* tetragonal In3Ga2AlP6 (P-4m2): GFN1-xTB (tight binding) (remark: without LO-TO splitting) top zone-centre optical mode 385 1/cm
* tetragonal YTaAs (I4/mmm): LDA computed E_gap 0.00 eV
* Ba2Cu2HfSe4S (Cm): LDA (remark: doubtful: it includes the strain energy of another functional's geometry) ΔEf -1.35 eV atom⁻¹
* monoclinic NaIn2GaCl4 (P2/m): GGA-PBEsol lowest optical phonon frequency at Γ (imaginary shown as negative) -36.23 1/cm
* TiZrSnS2Se4 (Cm): r2SCAN+D3(BJ) ΔEf -1.14 eV atom⁻¹
* rhombohedral Cu2Ni4Sn3Sb3 (R32): GGA-PBEsol ΔEf -0.23 eV atom⁻¹
* cubic Ba2ScFeO6 (Fm-3m): r2SCAN-L (remark: not the ground state; doubtful: the gap is so narrow that the bands may be inverted) hole effective mass (harmonic mean over directions) 1.369 m_0
* Ra2LaOsO6 (Fm-3m): HSE (remark: not the ground state) total magnetic moment per atom 0.30 Bohr magnetons per atom
* monoclinic Sn2HfGeN4 (Cm), +3% uniaxial strain parallel to [010]: r2SCAN+D3(BJ)-ATM energy relative to the unstrained structure 7.555 meV/atom, stress along the uniaxial loading direction (positive for tension) 5.237 GPa
* orthorhombic Cs2La2ZnCdS6 (Amm2): ωB97X computed lowest direct bandgap 8.502 eV
* tetragonal BaCa3Te4 (P4/mmm): MACE-MPA-0 (machine-learned potential) ΔEf -1.66 eV atom⁻¹
* hexagonal LaPd2Ga (P63/mmc), with the lattice vectors of ScPd2Ga: r²SCAN phonon contribution to the basal-plane electrical resistivity at room temperature 12.95 μΩ·cm, c-axis ρe-ph at room temperature 32.51 μΩ·cm, electron-phonon coupling strength λ 0.372, electronic MFP λe (T = 300 K) 8.075 nm
* trigonal Hf3S2Se3Te (P3m1): r2SCAN+D3(BJ) cell parameter a 3.739 Å, unit cell dimension c 18.65 Å, crystal density 7.088 g/cm³, mean distance to the closest neighbouring atom 2.634 Å, minimum first-shell coordination distance d_min of S 2.552 Å, first-shell S bond distance (max.) 2.555 Å
* tetragonal NbPdGe (I4/mmm): GGA-PBEsol lowest optical phonon frequency at Γ (imaginary shown as negative) 93.86 1/cm, phonon contribution to the basal-plane electrical resistivity at room temperature 53.55 μΩ·cm, c-axis ρe-ph at room temperature 50.85 μΩ·cm, electron-phonon coupling strength λ 0.310, electronic MFP λe (T = 300 K) 4.775 nm
* Ba2CaB2Se4S2 (P-1): GGA-PBEsol static dielectric constant ε0 13.3
* orthorhombic lithium sulfide (Pnma): r²SCAN lowest optical phonon frequency at Γ (imaginary shown as negative) 81.95 1/cm, ε∞ (isotropic average) 4.090, static refractive index n(0) averaged over directions 2.022
* orthorhombic Ag2PbSiS2Se2 (Fmm2): PET-OMAD-S (machine-learned potential) ΔEf -0.37 eV atom⁻¹
* orthorhombic Ga4PAs2Sb (Pmm2): HSE computed E_gap 1.10 eV
* monoclinic SrMg4S5 (C2/m): GGA-PBEsol ε∞ (isotropic average) 5.554, static refractive index n(0) averaged over directions 2.357
* NaCaLaF6 (P3), -1% biaxial strain in the (0001) plane: LDA computed E_gap 6.94 eV
* trigonal LaY2LuO6 (P3m1): LDA atomic volume 13.4 Å^3/atom
* monoclinic Ca2MoO5 (C2), at 6 gigapascals: r²SCAN (remark: without LO-TO splitting) top zone-centre optical mode 830 1/cm
* orthorhombic CdZnSe2 (Pmc21): r²SCAN (remark: without LO-TO splitting) top zone-centre optical mode 213 1/cm
* WNi2 (Immm), +1% biaxial strain in the (001) plane: OFR2 N(E) within ~0.2 eV of EF 0.607 states/eV per atom, average vF 4.183 10⁵ m/s
* tetragonal Ba5Sb2OTe (P4/mmm), with the lattice vectors of Ba5Sb2OSe: r²SCAN lowest optical phonon frequency at Γ (imaginary shown as negative) 31.14 1/cm
* cubic La2CdSi (Fm-3m): GGA-PBEsol atomic volume 26.2 Å^3/atom
* rhombohedral CdSnS3 (R-3): MACE-MPA-0+D3(BJ) (machine-learned potential) lowest optical phonon frequency at Γ (imaginary shown as negative) 44.61 1/cm
* cubic Rb2PdH6 (Fm-3m), -0.8% uniaxial strain parallel to [110]: LDA energy relative to the unstrained structure 0.113 meV/atom, stress along the uniaxial loading direction (positive for tension) -0.168 GPa
* Cu3Ti-type Cu3Sn, +0.8% (001) biaxial strain: LDA (VWN) computed E_gap 0.00 eV [expt.: unstrained Cu3Sn (Cmcm): band gap = 0 eV (metallic, no gap)]
* monoclinic Sn4S2SeTe (Cm): GGA-PBEsol ΔEf -0.40 eV atom⁻¹
* cubic Li3TaTe4 (P-43m): rMGGAC computed E_gap 2.33 eV
* trigonal Pb2SnS2Te (P-3m1), at 6 gigapascals: rSCAN computed E_gap 0.00 eV